DFT results

In experiments on AlGa2N3 (alloy, P63mc), the band gap is 4.09 eV (film, photoluminescence peak). HSE06@PBE predicts that orthorhombic aluminum gallium nitride (AlGa2N3) (space group Cmc21, #36) has a calculated band gap of 3.78 eV. DFT (r2SCAN) gives substitutional tin on the aluminum site in calcite-type AlBO3 (1 in 8) a calculated widest gap near the Fermi level of 3.191 eV and a calculated gap between filled and empty levels of 0.631 eV. DFT (PBE) gives Pd substituting for Ag (site 1 of 2) in epsilon-Ag3Sn (space group Pmmn) (1 in 24) a density of states within about 0.4 eV of the Fermi level of 0.268 states/eV per atom. r2SCAN+D3(BJ)-ATM gives rutile-type MgH2 (100) (15.6 Å film) a surface energy of 0.75 J/m². PBE+D3(BJ) predicts that a 2D sheet of 4H-CdI2 (2 layers) has an electron effective mass of 0.46 electron masses. Experimentally, Pd2Si (P-62m) has a formation enthalpy of -240 kJ/mol (298 K). PET-OMat-S (machine-learned potential) predicts that hexagonal Pd2Si has a formation energy of -0.69 eV per atom. SevenNet-l3i5 (machine-learned potential) predicts that a neutral vacancy on the fluorine sublattice (next to 1 Sn) in trigonal F12 Ge1 Sn1 Tl4 (space group P-3m1, #164) (36-atom cell, from the pure elements) has a formation energy of 4.06 eV. DFT (r2SCAN) gives the (010) facet of monoclinic scandium indium copper oxide (ScIn2Cu3O6) (space group C2/m, #12) (14.8 Å film) an ionization energy of 4.28 eV. DFT (PBEsol) gives the (010) facet of orthorhombic cesium rubidium copper oxide (CsRbCu2O4) (space group Amm2, #38) (5.1 Å film) a mean distance to the nearest neighbour of 2.047 Å, a distance between the film's outermost nuclei of 3.558 Å and a shortest distance between two atoms of 1.820 Å. Experimentally, CdO (Fm-3m) has a mean surface energy of 0.5 J/m² (rough surface enthalpy from heat of dissolution of powder, heat of solution calorimetry). PW91 predicts that the (001) facet of cubic cadmium oxide (CdO) (space group Fm-3m, #225) (11.6 Å film) (remark: doubtful: it includes the strain energy of another functional's geometry) has a surface energy of 0.56 J/m². DFT (PBEsol) gives pyrite-type PtP2 (001) (5.7 Å film) an electron affinity of 4.94 eV. DFT (PBEsol) gives substitutional nitrogen on the oxygen site (next to 3 In and 1 Zn) in rhombohedral indium gallium zinc oxide (InGaZnO4) (space group R3m, #160) (25% N) a net spin moment of the cell of 1 μB and a largest spin moment on one atom of 0.576 μB. DFT (PBEsol) predicts that tetragonal MnFePdNi intermetallic (space group P4mm, #99) has a magnetic moment of 1.85 μB per atom. DFT-LDA gives the (110) facet of orthorhombic IrNi2Cu intermetallic (space group Pmmm, #47) (8.5 Å film) a density of states within about 0.2 eV of the Fermi level of 1.679 states/eV per atom, a spin polarisation near the Fermi level of -14.41 % and a largest spin moment on one atom of 0.300 μB. When Mo (bcc, Im-3m) is measured, the mean surface energy is 2.2 J/m². PET-MAD-S 1.6 (machine-learned potential) gives bcc Mo (001) (7.8 Å film) a surface energy of 3.42 J/m². Experimentally, C1 Li2 O3 (C2/c) has a volume of 9.74 Å³/atom (diffraction). DFT (PBE) predicts that monoclinic C1 Li2 O3 (space group C2/m, #12) has a volume of 9.4 Å³ per atom.